Task: estimate the GFN1-xTB (tight binding) result for Mo2ZrHfS4Se4 in C2/m (remark: doubtful: it relaxed to a cell whose proportions differ from the given one's by over 8%).
Answer: average DOS within approximately ±0.4 eV of the Fermi level 0.428 states/eV per atom

Q: What does r²SCAN give for PbHgS2 in P3m1 (at 2 GPa)?
A: The hole effective mass mh* harmonically averaged over directions is 0.655 m₀.

Task: estimate the r²SCAN result for PtCo4V2GeSi4 in I4mm.
Answer: unit-cell edge length a 3.804 Å, c lattice constant 19.44 Å, crystal density 8.474 g/cm3, mean nearest-neighbour distance 2.412 Å, minimum distance from Pt to its nearest neighbors 2.673 Å and distance from Pt to its farthest first-shell neighbor 2.741 Å

Q: What does HSE06 give for Ni7Zr in P-6m2 (remark: doubtful: the cell isn't fully relaxed)?
A: The average DOS within approximately ±0.2 eV of the Fermi level is 0.384 states/eV per atom, the spin polarization P close to the Fermi level is -36.00 % and the maximum atom-resolved spin moment is 1.139 Bohr magnetons.

Q: What does PET-MAD-S 1.6 (machine-learned potential) give for WLuF6 in Fm-3m?
A: The compression modulus is 95 GPa.

Task: estimate the optB88-vdW result for MoNi3 in Pmmm.
Answer: average DOS within approximately ±0.2 eV of the Fermi level 1.108 states/eV per atom, average vF 2.763 10⁵ m/s and structural energy difference relative to the Pmmn form 86.13 meV per atom

Q: What does r²SCAN give for CuMnLa2Si4 in Amm2?
A: The crystal density is 5.483 g/cm3, the mean nearest-neighbour distance is 2.590 Å, the unit-cell edge length a is 4.133 Å, the lattice parameter b is 4.384 Å, the c lattice constant is 17.00 Å and the mean distance d_avg of the 5 nearest atoms from the Mn site is 2.440 Å.

Q: What does r2SCAN+D3(BJ) give for Ge2S2SeTe in Cm (at 1 GPa)?
A: The calculated band gap Eg is 0.00 eV.

Q: What does r²SCAN give for PdAg6 in R-3?
A: The calculated band gap Eg is 0.00 eV.

Task: estimate the MACE-MPA-0 (machine-learned potential) result for SnZn2As3 in Cm.
Answer: Hill shear modulus 21.35 GPa, VRH Young's modulus 56.51 GPa, polycrystalline Poisson's ratio ν (Hill average) 0.323, polycrystalline longitudinal sound velocity 3.982 km/s, transverse sound velocity vt of the polycrystalline aggregate 2.035 km/s and Debye temperature from elastic constants 230.7 K

Q: What does MACE-MPA-0 (machine-learned potential) give for Au8Pd in I4/mmm?
A: The elastic stiffness coefficient c44 is 34.65 GPa, the polycrystalline Poisson's ratio ν (Hill average) is 0.414, the polycrystalline longitudinal sound velocity is 3.138 km/s, the transverse sound velocity vt of the polycrystalline aggregate is 1.203 km/s and the Debye temperature from elastic constants is 155.8 K.

Task: estimate the vdW-DF-cx result for CrGeO4 in P-421m.
Answer: average DOS within approximately ±0.4 eV of the Fermi level 0.201 states/eV per atom, spin polarization P close to the Fermi level 99.60 % and maximum atom-resolved spin moment 1.984 Bohr magnetons

Task: estimate the mBJ result for CdHgZn3Se5 in Imm2 (+3% biaxial strain in the (001) plane, other dimensions held).
Answer: calculated min. direct gap 1.613 eV

Task: estimate the r²SCAN result for wolframite-type gallium orthotantalate (-1% biaxial strain in the (010) plane).
Answer: mean atomic volume 10.5 Å³ per atom

Experiment gives HfTe5 (Cmcm) a = 3.971, b = 14.499, c = 13.729 Å (295 K, powder diffraction, on the paper's own axes).
Task: estimate the r2SCAN+D3(BJ) result for HfTe5 in Cmcm (-1.5% uniaxial strain along [001]) (remark: doubtful).
Answer: lattice parameter b 14.73 Å

Q: What does HSE06 give for stibivanite (Sb2VO5) in C2/c (spins alternating (001) planes)?
A: The magnetic moment per atom is 0.00 μ_B/atom.

Task: estimate the PBEsol+D3(BJ) result for CH3Br in P21/c.
Answer: CBM effective mass 1.55 m₀

Task: estimate the MS-PBEl result for CsKP3 in Fmmm.
Answer: hole effective mass mh* harmonically averaged over directions 0.745 m₀

Q: What does PET-OMat-S (machine-learned potential) give for MgAg2Sr2O2Se2 in I4/mmm?
A: The Hill shear modulus is 37.64 GPa, the VRH Young's modulus is 94.89 GPa, the elastic stiffness coefficient c11 is 126.1 GPa, the elastic stiffness coefficient c12 is 63.12 GPa, the elastic stiffness coefficient c13 is 37.28 GPa and the elastic stiffness coefficient c33 is 86.82 GPa.

Q: What does PET-OMat-S (machine-learned potential) give for Mg2Ir2Ga3 in C2/m (-1.2% biaxial strain in the (001) plane)?
A: The mean atomic volume is 17.2 Å³ per atom.

Task: estimate the PBEsol result for Zn2SnPbTe4 in R3m.
Answer: mean atomic volume 27.1 Å³ per atom

Q: What does r²SCAN give for Bi2TeO6 in Aea2?
A: The crystal density is 8.787 g/cm3, the mean nearest-neighbour distance is 2.046 Å, the unit-cell edge length a is 5.384 Å, the lattice parameter b is 16.70 Å, the c lattice constant is 5.394 Å and the mean distance d_avg of the 6 nearest atoms from the Te site is 1.930 Å.

Q: What does WC give for Zr2FePd in P4/mmm (spins parallel) (remark: doubtful)?
A: The magnetic moment per atom is 0.24 μ_B/atom.

Task: estimate the PBEsol result for CrLaH6 in R-3m.
Answer: elastic stiffness coefficient c44 35.03 GPa, maximum atom-resolved spin moment 2.060 Bohr magnetons, polycrystalline Poisson's ratio ν (Hill average) 0.232, polycrystalline longitudinal sound velocity 4.888 km/s, transverse sound velocity vt of the polycrystalline aggregate 2.889 km/s and Debye temperature from elastic constants 458.8 K

Q: What does PBEsol give for SnInPd3Ni3 in Pm?
A: The calculated band gap Eg is 0.00 eV.

Task: estimate the SG4 result for Cd3SnPb2As3Sb3 in Cm.
Answer: ΔEf 0.10 eV per atom

Q: What does PBEsol give for MgCd3S2Te2 in Pmm2 (-0.8% biaxial strain in the (100) plane)?
A: The mean atomic volume is 28.5 Å³ per atom.

Task: estimate the HSE06 result for YbKS2 in P63/mmc.
Answer: compression modulus 48 GPa

Q: What does rVV10 give for Nb5O2 in I4/mmm?
A: The mean atomic volume is 14.5 Å³ per atom.

Task: estimate the PBEsol result for elemental silicon in Ia-3 (+1.2% uniaxial strain along [001]).
Answer: E(ε) − E(0) 1.331 meV per atom and uniaxial normal stress (compression negative) 1.967 GPa

Q: What does r²SCAN give for TiHfGe2O8 in I-4 (-0.8% biaxial strain in the (001) plane)?
A: The unit-cell edge length a is 4.740 Å, the c lattice constant is 10.46 Å, the crystal density is 7.061 g/cm3, the mean nearest-neighbour distance is 1.816 Å, the minimum distance from Hf to its nearest neighbors is 2.073 Å and the distance from Hf to its farthest first-shell neighbor is 2.264 Å.

Q: What does PBEsol give for Zn2Na2AsP in P-4m2?
A: The mean atomic volume is 19.3 Å³ per atom.